DFT results

According to DFT (r2SCAN), orthorhombic perovskite lanthanum gallate has a bulk modulus of 180 GPa. Experimentally, it has a bulk modulus of 172 GPa (isothermal equation of state from diffraction to 2.2 GPa). At the hybrid DFT (HSE06) level, bismuth scandate (space group R3c) shows a calculated least direct gap of 4.30 eV. At the r²SCAN+U level, MnInAsO6 (space group P312) shows a formation energy of -1.77 eV/atom. According to r²SCAN+rVV10, the (10-10) surface plane of HfNb5 (space group P-3m1) has a surface energy of 2.64 J/m2. At the DFT (r2SCAN) level, tungsten monoboride (space group Pnma) shows a bulk modulus of 356 GPa. As measured, WB (I41/amd) has a bulk modulus of 381 GPa (powder, radial X-ray diffraction in a diamond anvil cell to 36 GPa). According to r²SCAN+U, Cu3Nb2O12Ti2 (space group Pn-3) has a bulk modulus of 229 GPa. At the r²SCAN+rVV10 level, InS2SbSe (space group Pnma) shows a volume of 24.8 Å³/atom. According to Meep, on r²SCAN+rVV10 with the gap of HSE06, HfRhBi (space group F-43m) has a wire-grid extinction ratio at 365 nm of 56.8 dB and a wire-grid transmittance at 365 nm of 57 %.